Computed values

Task: estimate the HSE06 result for the (100) orthorhombic Cl4 Cs1 Ga1 surface (No. 62) (outermost layer Cl, subsurface Cs, from the bulk band edges).
Answer: electron affinity 1.90 eV

Task: estimate the r2SCAN result for the (011) orthorhombic O3 Sr1 Ti1 surface (No. 74) (outermost layer O (out of SrO<sub>2</sub>), subsurface Ti, from the bulk band edges).
Answer: valence band maximum below the vacuum level 7.46 eV
As measured, O3 Sr1 Ti1 (cubic perovskite, Pm-3m) has an ionisation energy of 7.5 eV ((001) face, photoelectron spectroscopy).

Q: What does r2SCAN with HSE06 band edges give for K<sub>Ba</sub> in monoclinic Ba1 O4 W1 (No. 14) (Wyckoff position 4e at (0.5, 0.56, 0.85))?
A: The emission FWHM at 300 K for electron capture in charge state 0 is 0.77 eV.

Q: What does r2SCAN give for v<sub>O</sub><sup>×</sup> in rhombohedral O1 Zr3 (No. 167) (O-rich conditions)?
A: The energy of formation is 6.11 eV.